We ran hybrid DFT (HSE06) on Si at the vanadium position (Si_V) in paramontroseite VO2 (substitution level 1/8) and found that its net spin magnetic moment per cell is 7 μB and its max. atomic spin moment ms is 0.902 μB.

We ran HISS on the (010) surface of YNbN2O in Pmc21 (18.5 Å film) and found that its EA is 2.61 eV.

When Fe at the vanadium position (Fe_V) in monoclinic VP2O7 in C2/c, No. 15 (substitution level 1/4) is calculated with DFT (r2SCAN), the calculated E_LUMO − E_HOMO is 0.164 eV.

We ran hybrid DFT (HSE06) on the (10-11) surface of BaGa3 in P63/mmc (10.9 Å film) and found that its work function Φ is 3.50 eV.

We ran hybrid DFT (HSE06) on a neutral missing P atom (v_P) in a sheet of ZrP2O6F2 (cell size N_atoms = 33) and found that its calculated widest band gap in the vicinity of the Fermi level is 2.619 eV, its calculated E_LUMO − E_HOMO is 2.619 eV, its net spin magnetic moment per cell is 1 μB and its max. atomic spin moment ms is 0.399 μB.

When a neutral missing N atom (v_N) (next to 4 Hf and 2 Mg) in cubic MgHf3N4 in Pm-3m, No. 221 (32-atom simulation cell, with respect to the elemental phases) is calculated with DFT (r2SCAN) (remark: doubtful), the formation energy is 4.45 eV.

When trigonal Ba3FeNb2O9 in P-3m1, No. 164 is calculated with DFT (r2SCAN), the single-crystal elastic constant C44 is -216.2 GPa, the highest phonon frequency at q = 0 for the cell used in the calculation is 738.7 1/cm and the max. atomic spin moment ms is 3.708 μB.

We ran PBEsol+DMFT on a neutral missing Sb atom (v_Sb) in orthorhombic Mn2Pd5Sb in Pbam, No. 55 (cell size N_atoms = 32) and found that its maximum dynamically screened moment of a d shell in the paramagnetic state is 4.166 μB and its largest instantaneous d-shell magnetic moment is 4.232 μB.

When orthorhombic MgPd6Ag5 in Cmmm, No. 65 is calculated with DFT (r2SCAN), the lattice parameter a is 4.054 Å, the cell parameter along the b axis is 12.21 Å, the c is 7.729 Å, the density is 10.44 g/cc, the mean NN distance is 2.784 Å and the minimum interatomic distance is 2.764 Å.

We ran hybrid DFT (HSE06) on Bi at the Zn position (Bi_Zn) in LiNbO3-type ZnSnO3 in R3c, No. 161 (substitution level 1/8) and found that its calculated widest band gap in the vicinity of the Fermi level is 2.142 eV and its calculated E_LUMO − E_HOMO is 0.000 eV. In the lab, undoped ZnSnO3 (R3c) shows a band gap of 3.4 eV.

We ran DFT (r2SCAN) on the (11-20) rhombohedral RuIrNi2Al4 surface in R-3m, No. 166 (4.1 Å thick film) and found that its D(E) averaged from about 0.2 eV below to about 0.2 eV above EF is 0.575 states/eV per atom.

We ran hybrid DFT (HSE06) on the (11-20) rhombohedral Sc2Zr3Zn2 surface in R3m, No. 160 (7.2 Å thick film) and found that its calculated energy gap is 0.00 eV.

We ran PET-OMat-S (machine-learned potential) on a neutral missing Si atom (Va_Si) (site 1 of 3) in tetragonal VRu4Si3 in P4/mmm, No. 123 (32-atom simulation cell, with respect to the elemental phases) and found that its formation energy is 0.43 eV.

When the (001) surface of MoNiB2 in Pnma (8.9 Å film) is calculated with hybrid DFT (HSE06), the calculated energy gap is 0.00 eV.

When the (10-10) trigonal AlGeO3 surface in P-31m, No. 162 (4.2 Å thick film) is calculated with MS-PBEl, the ionization potential (IP) is 6.54 eV.

When P at the S position (P_S) (site 2 of 4) in a sheet of TaMo3S4Se4 (substitution level 1/12) is calculated with DFT (r2SCAN) (remark: doubtful), the work function Φ is 5.58 eV.

When Ga at the Zn position (Ga_Zn) in monoclinic Cu2ZnSiSSe3 in Cm, No. 8 (substitution level 1/4) is calculated with BLYP (remark: doubtful: it includes the strain energy of another functional's geometry), the ΔE_sub is 0.88 eV.

When monoclinic Ta2Te3 in C2/m, No. 12 is calculated with SevenNet-0 (machine-learned potential) (remark: doubtful: it includes the strain energy of another functional's geometry), the heat of formation is -0.39 eV/atom.

We ran HISS on tetragonal Sc4AgZn in P4/mmm, No. 123 and found that its D(E) averaged from about 0.4 eV below to about 0.4 eV above EF is 0.891 states/eV per atom.

We ran TM on cubic CdS in F-43m, No. 216 and found that its mean atomic volume is 25.2 Å³ per atom. When it is measured, the volume is 24.81 Å³/atom (diffraction).

When the (11-20) surface of HfAuIn in P-6m2 (9.3 Å film) is calculated with BEEF-vdW (remark: doubtful: it includes the strain energy of another functional's geometry), the E_surf is 1.05 J/m^2.

When a neutral missing Si atom (v_Si) (site 2 of 2) in tetragonal NpSi3 in P4/mmm, No. 123 (cell size N_atoms = 32) is calculated with DFT (r2SCAN), the D(E) averaged from about 0.4 eV below to about 0.4 eV above EF is 0.611 states/eV per atom, the spin polarization near the Fermi level is -1.30 % and the max. atomic spin moment ms is 3.103 μB.

When orthorhombic ordered SrCuSc0.5Al0.5N in Imma, No. 74 is calculated with hybrid DFT (HSE06), the heat of formation is -0.47 eV/atom.

We ran DFT-PBEsol on monoclinic Pt2ZnSi2 in C2/m, No. 12 and found that its heat of formation is -0.54 eV/atom.